Simulation summary

LaSnSbO6 (P-31m) / HSE06 / density: 6.066 g/cm³ / mean distance to the nearest neighbour: 2.060 Å / lattice constant a: 5.334 Å / lattice constant c: 10.56 Å
BaSeBr (Immm) / HSE06 / density: 4.414 g/cm³ / mean distance to the nearest neighbour: 2.982 Å / lattice constant a: 4.638 Å / lattice constant b: 6.218 Å / lattice constant c: 15.46 Å / mean distance from the Se site to its first shell of neighbours: 2.389 Å
AlGaN2 (P3m1) / r2SCAN / density: 4.743 g/cm³ / mean distance to the nearest neighbour: 1.906 Å / lattice constant a: 3.145 Å / lattice constant c: 5.097 Å / mean distance from the Ga site to its first shell of neighbours: 1.934 Å
Cs3NiO2 (P42/mnm) / r2SCAN / density: 4.861 g/cm³ / mean distance to the nearest neighbour: 2.385 Å / lattice constant a: 6.565 Å / lattice constant c: 7.758 Å / mean distance from the Cs site to its first shell of neighbours: 3.039 Å; vs experiment: a = 6.434, c = 8.084 Å (298 K, powder X-ray diffraction)